Computed values

Ca2SiCO6 (R32) was studied in GGA-PBE, where its length of lattice vector a equals 5.264 Å, its c equals 16.98 Å, its density ρ equals 2.644 g/cc, its mean nearest-neighbour distance equals 1.622 Å, its shortest C–neighbor distance in the first coordination shell equals 1.305 Å and its longest C–neighbour distance in the first coordination sphere equals 1.305 Å.
Within PET-OMAD-S (machine-learned potential), Y3InN4 (I4/mmm) is found to have a bulk modulus B of 156 GPa.
Within GGA-PBE, Ta2NbC3 (I4/mmm) (+3% shear strain between [100] and [001]) is found to have a mean nearest-neighbour distance of 2.222 Å, a shortest C–neighbor distance in the first coordination shell of 2.207 Å and a longest C–neighbour distance in the first coordination sphere of 2.270 Å.
Within GGA-PBE, LiGaTe2 (R3m) is found to have a V/N of 30.6 Å³ per atom.
In the lab, unstrained C (P63/mmc) shows a volume of 5.66 Å³/atom (diffraction). hexagonal diamond (carbon) (+1.6% biaxial strain in the (0001) plane) was studied in GGA-PBE, where its V/N equals 5.9 Å³ per atom.
CoFe (Pm-3m) was studied in r²SCAN (remark: doubtful), where its mean magnitude of the group velocity on the Fermi surface equals 5.355 10⁵ m/s.
Pb2HfZrO6 (Fm-3m) (on the lattice of Pb2HfTiO6) was studied in GGA-PBE, where its conduction-band effective mass equals 0.25 m₀.
Experimentally, BaTe (Fm-3m) has a volume of 42.62 Å³/atom (diffraction). Within rSCAN, rock-salt barium monotelluride is found to have a V/N of 44.5 Å³ per atom.
Au3Cu5O4 (C2) was studied in GGA-PBEsol, where its conduction-band effective mass equals 1.56 m₀.
Within SevenNet-l3i5 (machine-learned potential), FeCoCu (P3m1) is found to have a V/N of 11.1 Å³ per atom.
In2AlP3 (I-4m2) was studied in MACE-MPA-0 (machine-learned potential), where its V/N equals 24.5 Å³ per atom.
As measured, BaZrO3 (Pm-3m) has a smallest direct gap of 5.3 eV (cubic perovskite, Gamma-Gamma). Within GGA-PBEsol, cubic BaZrO3 (Pm-3m) is found to have a computed minimum direct band gap of 3.350 eV.
Experiment gives MgZn2O3 (alloy, P63mc) a band gap of 3.99 eV (film, optical transmission). Within HSE06@PBE, MgZn2O3 (P3m1) (-3% biaxial strain in the (0001) plane, other dimensions held) is found to have a computed electronic band gap of 3.23 eV.
Th2FeS5 (C2/c) (spins ferromagnetic) was studied in GGA-PBEsol, where its DOS near E_F (about ±0.4 eV) equals 0.447 states/eV per atom, its electron spin polarization in an energy window around E_F equals -50.61 % and its maximum atom-resolved spin moment equals 3.032 μ_B.
Measurements on GaAs (F-43m) find a highest zone-centre phonon of 269 cm⁻¹ (far-infrared ellipsometry). gallium monoarsenide was studied in r²SCAN (remark: without LO-TO splitting), where its top zone-centre optical mode equals 265 cm^-1.
Within PET-OMat-S (machine-learned potential), Sr6N2PSb (P4/mmm) is found to have an isotropic shear modulus μ (Hill approximation) of 38.29 GPa, an E_VRH of 90.33 GPa, an elastic stiffness constant C11 of 105.8 GPa, an elastic stiffness constant C12 of 18.63 GPa, an elastic stiffness constant C13 of 16.96 GPa and an elastic stiffness constant C33 of 106.1 GPa.
Within r²SCAN, YSc2Ga2N5 (Imm2) (-1.6% uniaxial strain along [001]) is found to have a length of lattice vector a of 3.158 Å, a b-axis length of 4.618 Å, a c of 15.51 Å, a density ρ of 5.700 g/cc, a mean nearest-neighbour distance of 2.166 Å and a shortest Y–neighbor distance in the first coordination shell of 2.280 Å.
Within GGA-PBE, Lu4CoNi2 (P-3) is found to have a length of lattice vector a of 11.04 Å and a c of 3.989 Å.
Within GGA-PBEsol, RuCoNi (I4mm) (on the lattice of FeCoNi) (remark: doubtful) is found to have a magnetization M of 0.33 μB/atom.
Within GGA-PBEsol, AuAgSn3 (C2) is found to have a shortest Ag–neighbor distance in the first coordination shell of 2.785 Å and a longest Ag–neighbour distance in the first coordination sphere of 3.145 Å.
Ga3PSb2 (I-4m2) was studied in RPBE, where its lowest zone-center optical phonon frequency (negative if imaginary) equals 49.44 cm^-1.
Ba3AsPO8 (R3m) (+3% uniaxial strain along [0001]) was studied in HSE06@PBE, where its computed electronic band gap equals 6.30 eV.
InGa2Al3As6 (Pm) was studied in DFT-LDA (remark: doubtful: it includes the strain energy of another functional's geometry), where its enthalpy of formation equals -0.36 eV per atom.
Within SevenNet-0 (machine-learned potential), NiCu2 (Fm-3m) is found to have an enthalpy of formation of 0.40 eV per atom.